Experimentally, Ba2BiTaO6 (R-3) has a band gap of 3.2 eV (film, 40 nm, optical absorption). Within r2SCANh, Ba2BiTaO6 [C2/m] is found to have a theoretical least direct gap of 3.54 eV and a density of 8.06 g/cm³.
Experimentally, BaGe4O9 (hexagonal) has a density of 5.09 g/cm³. Within HSE06 hybrid DFT, barium tetragermanate (BaGe₄O₉) [P321] is found to have a theoretical least direct gap of 5.22 eV, a density of 5.08 g/cm³ and an energy above competing phases of -44 meV/atom.
Within HSE06 hybrid DFT, Sr₅Se₁₄ [P-4] is found to have a theoretical least direct gap of 1.54 eV.
Within HSE06 hybrid DFT, Au₂SbAsTe₂ [Cc] is found to have a theoretical least direct gap of 0.79 eV.
TaCOF₇ [Cm] was studied in HSE06 hybrid DFT, where its theoretical least direct gap equals 8.21 eV.
ThMgAsN [R-3m] was studied in HSE06 hybrid DFT, where its theoretical least direct gap equals 2.15 eV.
Within HSE06 hybrid DFT, SrIn₂AsP [Pnma] is found to have a theoretical least direct gap of 0.64 eV.
Within HSE06 hybrid DFT, CaMgZn2O4 [Pmn21] is found to have a theoretical least direct gap of 3.76 eV.
potassium molybdate (K₂MoO₄) [C2/m] was studied in HSE06 hybrid DFT, where its theoretical least direct gap equals 6.02 eV.
In the lab, HfO2 (phase not stated) shows a smallest direct gap of 5.9 eV and a density of 10.108 g/cm³ (X-ray diffraction). Within r2SCANh, rutile HfO2 [P42/mnm] is found to have a theoretical least direct gap of 5.45 eV, a density of 9.31 g/cm³ and an energy above competing phases of 41 meV/atom.
When CuScO2 (3-layer polytype, R-3m) is measured, the optical gap is 3.88 eV (powder, UV-vis absorption spectra). hexagonal delafossite copper scandium oxide was studied in HSE06 hybrid DFT, where its theoretical least direct gap equals 3.75 eV.
Within HSE06 hybrid DFT, RbSbTe₄ [P-1] is found to have a theoretical least direct gap of 0.79 eV and a theoretical band gap with spin-orbit coupling of 0.62 eV.
Experiment gives GaN (2H, P63mc) a band gap of 3.39 eV (300 K). Experiment gives GaN (wurtzite, P63mc) a band gap of 3.44 eV (300 K). 4H-gallium nitride [P6₃mc] was studied in HSE06 hybrid DFT, where its theoretical least direct gap equals 3.06 eV and its theoretical band gap with spin-orbit coupling equals 3.06 eV.
SnBrF [Pnma] was studied in r2SCAN meta-GGA, where its theoretical least direct gap equals 3.34 eV.
Within r2SCAN meta-GGA, SrLaAsS [F-43m] is found to have a theoretical least direct gap of 1.00 eV.
Within HSE06 hybrid DFT, Rb₂Pd₃Te₄ [Fmmm] is found to have a theoretical least direct gap of 1.35 eV, a theoretical band gap with spin-orbit coupling of 1.00 eV, a density of 5.63 g/cm³ and an energy above competing phases of -50 meV/atom.
Ga₂GeO₅ [P-1] was studied in r2SCAN meta-GGA, where its theoretical least direct gap equals 3.53 eV.
BaLaNb₂O₃N₃ [P1] was studied in HSE06 hybrid DFT, where its theoretical least direct gap equals 1.94 eV, its theoretical band gap with spin-orbit coupling equals 1.93 eV, its density equals 6.67 g/cm³ and its energy above competing phases equals 21 meV/atom.
TiTeCl₃F₅ [Cm] was studied in r2SCAN+D3, where its theoretical least direct gap equals 3.71 eV and its theoretical band gap with spin-orbit coupling equals 3.64 eV.
Rb3Hf3Ge3TaO16 [R3m] was studied in r2SCANh, where its theoretical least direct gap equals 5.35 eV and its density equals 4.43 g/cm³.
Within HSE06 hybrid DFT, BaMoF₈ [P422] is found to have a theoretical least direct gap of 4.18 eV and a theoretical band gap with spin-orbit coupling of 3.94 eV.
Within HSE06 hybrid DFT, KBaPb₂Hf₂TiTaS₁₂ [Pm] is found to have a theoretical least direct gap of 1.19 eV.
Experiment gives Mg2Si (Fm-3m) a smallest direct gap of 2.27 eV (antifluorite, E0 transition at k = 0, tentative assignment, electroreflectance). Within HSE06 hybrid DFT, Mg2Si [Fm-3m] is found to have a theoretical least direct gap of 2.54 eV.
Within HSE06 hybrid DFT, Be2AlAsSe2 [Cmc21] is found to have a theoretical least direct gap of 3.43 eV, a theoretical band gap with spin-orbit coupling of 3.05 eV, a density of 4.06 g/cm³ and an energy above competing phases of 60 meV/atom.